First-principles data

When Sc4AsSe3 (space group Cmmm) (+3% uniaxial strain along [010]) is calculated with r2SCAN, the N(E) within ~0.2 eV of E$_{F}$ is 0.495 states/eV per atom, the ΔE vs. the undeformed cell is 9.167 meV/atom and the axial stress under uniaxial loading (tensile positive) is 4.617 GPa.
When Ru$_{6}$CoNi$_{3}$ (space group #99) is calculated with SOGGA, the N(E) within ~0.2 eV of E$_{F}$ is 1.313 states/eV per atom, the spin polarization ratio near the Fermi energy is -7.20 % and the maximum local spin moment is 0.899 μ_B.
We ran mBEEF on Hf$_{5}$Cd$_{4}$Al (space group #123) (biaxially strained by +1% in the (001) plane) and found that its N(E) within ~0.2 eV of E$_{F}$ is 0.870 states/eV per atom.
We ran PBEsol on ordered LaP$_{0.8}$Sb$_{0.2}$ (space group #166) and found that its N(E) within ~0.2 eV of E$_{F}$ is 0.222 states/eV per atom.
We ran LDA on CaAgAs (space group #109) and found that its N(E) within ~0.2 eV of E$_{F}$ is 0.310 states/eV per atom and its ΔE (vs. P63mc phase) is 109.0 meV/atom.
When SrPbZnSb2 (space group Cmc21) (on the lattice of SrSnZnSb2) is calculated with r2SCAN, the N(E) within ~0.2 eV of E$_{F}$ is 0.057 states/eV per atom.
When Mn$_{2}$B$_{3}$ (space group #63) (ferromagnetic) is calculated with PBEsol, the N(E) within ~0.2 eV of E$_{F}$ is 0.473 states/eV per atom, the spin polarization ratio near the Fermi energy is 3.27 %, the Hill-averaged shear modulus G$_{H}$ is 185.7 GPa, the Young's modulus (Voigt–Reuss–Hill average) is 457.7 GPa, the maximum local spin moment is 1.588 μ_B and the polycrystalline Poisson's ratio ν (Hill average) is 0.232.
When NiAs-type AuSn (biaxially strained by -2% in the (0001) plane) is calculated with AM05, the N(E) within ~0.2 eV of E$_{F}$ is 0.333 states/eV per atom, the mean magnitude of the group velocity on the Fermi surface is 11.65 10⁵ m/s and the average in-plane stress (tensile positive) is -3.137 GPa.
When Y$_{4}$Ir$_{3}$Au (space group #123) (at 3 gigapascals) is calculated with HSE06 (remark: doubtful), the N(E) within ~0.2 eV of E$_{F}$ is 0.339 states/eV per atom.
When ScTa$_{2}$Ga$_{4}$ (space group #139) (in the unit cell of ScV$_{2}$Ga$_{4}$) is calculated with vdW-DF-cx, the N(E) within ~0.2 eV of E$_{F}$ is 0.392 states/eV per atom.
When Ti$_{4}$MoCo (space group #65) is calculated with r2SCAN, the N(E) within ~0.2 eV of E$_{F}$ is 1.335 states/eV per atom, the Hill-averaged shear modulus G$_{H}$ is 53.63 GPa, the Young's modulus (Voigt–Reuss–Hill average) is 143.6 GPa, the polycrystalline Poisson's ratio ν (Hill average) is 0.339, the polycrystalline longitudinal sound velocity is 5.896 km s⁻¹ and the aggregate shear-wave velocity V$_{S}$ is 2.913 km s⁻¹.
We ran LDA on Cr$_{2}$FeGaN (space group #123) (biaxially strained by -1.2% in the (001) plane) and found that its N(E) within ~0.2 eV of E$_{F}$ is 0.837 states/eV per atom, its spin polarization ratio near the Fermi energy is -9.06 %, its maximum local spin moment is 0.922 μ_B, its spin-orbit-induced magnetic anisotropy energy (positive for an easy axis) is 0.011 meV/atom, its MAE per unit volume (positive for easy-axis anisotropy) is 0.169 MJ/m³ and its element-resolved orbital moment for the most magnetic element is 0.061 μ_B.
We ran PBEsol on MnAl$_{2}$Ge (space group #194) (in the unit cell of MnAl$_{2}$Si) and found that its N(E) within ~0.2 eV of E$_{F}$ is 0.391 states/eV per atom.
As measured, HoAl2 (Fd-3m) has an ordered moment of 8.6 μB (for Ho, polarized neutron diffraction). When cubic Laves phase HoAl$_{2}$ is calculated with SCAN+rVV10 (remark: not the ground state), the N(E) within ~0.2 eV of E$_{F}$ is 2.232 states/eV per atom, the spin polarization ratio near the Fermi energy is -72.70 % and the maximum local spin moment is 3.646 μ_B.
When CaCu2Sn2 (space group C2/m) is calculated with LDA, the N(E) within ~0.2 eV of E$_{F}$ is 0.371 states/eV per atom.
When YIr$_{2}$In (space group #194) (in the unit cell of YNi$_{2}$In) is calculated with LDA, the N(E) within ~0.2 eV of E$_{F}$ is 1.121 states/eV per atom.
We ran r2SCAN on Ta$_{4}$V$_{5}$ (space group #139) (remark: doubtful: the cells may be in different spin or electronic states, so their differences needn't come from the stated change) and found that its N(E) within ~0.2 eV of E$_{F}$ is 1.535 states/eV per atom.
We ran PBEsol on Sc$_{2}$Au$_{2}$Ag$_{3}$ (space group #12) and found that its N(E) within ~0.2 eV of E$_{F}$ is 0.356 states/eV per atom.
We ran vdW-DF-cx on Sr$_{2}$PtAl (space group #160) and found that its N(E) within ~0.2 eV of E$_{F}$ is 0.735 states/eV per atom and its mean magnitude of the group velocity on the Fermi surface is 4.450 10⁵ m/s.
We ran r2SCAN on Ti2Au3 (space group Cmcm) (on the lattice of Ti2Pd3) and found that its N(E) within ~0.2 eV of E$_{F}$ is 0.483 states/eV per atom, its spin polarization ratio near the Fermi energy is 36.04 % and its maximum local spin moment is 0.711 μ_B.
We ran PBEsol on IrSn$_{2}$ (space group #225) (biaxially strained by -0.8% in the (001) plane) and found that its N(E) within ~0.2 eV of E$_{F}$ is 0.424 states/eV per atom, its mean magnitude of the group velocity on the Fermi surface is 7.659 10⁵ m/s, its ΔE vs. the undeformed cell is 1.485 meV/atom and its average in-plane stress (tensile positive) is -1.333 GPa.
As measured, Mn3SnN (T1 tetragonal (c/a > 1)) has an ordered moment of 3.5 μB (for Mn, Mn(III) site, approximate, preliminary data, neutron diffraction). We ran HISS on Mn$_{3}$SnN (space group #63) (remark: doubtful: it relaxed to a cell whose proportions differ from the given one's by over 8%) and found that its N(E) within ~0.2 eV of E$_{F}$ is 0.174 states/eV per atom, its spin polarization ratio near the Fermi energy is 59.75 % and its maximum local spin moment is 4.226 μ_B.
When Pt$_{2}$Co$_{5}$Ni$_{3}$ (space group #156) is calculated with BEEF-vdW, the N(E) within ~0.2 eV of E$_{F}$ is 1.109 states/eV per atom, the spin polarization ratio near the Fermi energy is -71.70 % and the maximum local spin moment is 1.873 μ_B.
We ran PBEsol on NbMnNi$_{2}$ (space group #139) (in the unit cell of MoMnNi$_{2}$) and found that its N(E) within ~0.2 eV of E$_{F}$ is 0.690 states/eV per atom, its mean magnitude of the group velocity on the Fermi surface is 3.335 10⁵ m/s, its spin polarization ratio near the Fermi energy is -12.90 %, its Hill-averaged shear modulus G$_{H}$ is 108.3 GPa, its Young's modulus (Voigt–Reuss–Hill average) is 285.4 GPa and its elastic constant C$_{11}$ is 330.8 GPa.
When NbCo2Al (Fm-3m) is measured, the ordered moment is 0.67 μB (for Co). We ran HSE06 on L21 NbCo$_{2}$Al and found that its N(E) within ~0.2 eV of E$_{F}$ is 0.167 states/eV per atom, its spin polarization ratio near the Fermi energy is 61.44 % and its maximum local spin moment is 1.355 μ_B.
We ran HSE06 on CrPd$_{2}$Ag (space group #123) (at 16 gigapascals) and found that its N(E) within ~0.2 eV of E$_{F}$ is 0.404 states/eV per atom, its spin polarization ratio near the Fermi energy is 52.06 % and its maximum local spin moment is 3.683 μ_B.
We ran PBEsol on Sn5Pb3Si2 (space group Imm2) and found that its N(E) within ~0.2 eV of E$_{F}$ is 0.162 states/eV per atom.
When TaPt (space group #221) is calculated with PBEsol, the N(E) within ~0.2 eV of E$_{F}$ is 1.347 states/eV per atom and the mean magnitude of the group velocity on the Fermi surface is 4.566 10⁵ m/s.
When MnCu$_{5}$As (space group #123) is calculated with r2SCAN+rVV10, the N(E) within ~0.2 eV of E$_{F}$ is 0.433 states/eV per atom, the spin polarization ratio near the Fermi energy is -15.63 % and the maximum local spin moment is 4.068 μ_B.
When WRhCoCu (space group #216) (in the unit cell of NbRhCoCu) is calculated with HSE06, the N(E) within ~0.2 eV of E$_{F}$ is 0.482 states/eV per atom, the spin polarization ratio near the Fermi energy is 74.71 % and the maximum local spin moment is 1.695 μ_B.
We ran PBEsol on Ba$_{2}$SnGeO$_{6}$ (space group #123) and found that its N(E) within ~0.2 eV of E$_{F}$ is 0.150 states/eV per atom.
We ran WC on Y$_{2}$AlSi (space group #38) and found that its N(E) within ~0.2 eV of E$_{F}$ is 0.694 states/eV per atom and its mean magnitude of the group velocity on the Fermi surface is 3.051 10⁵ m/s.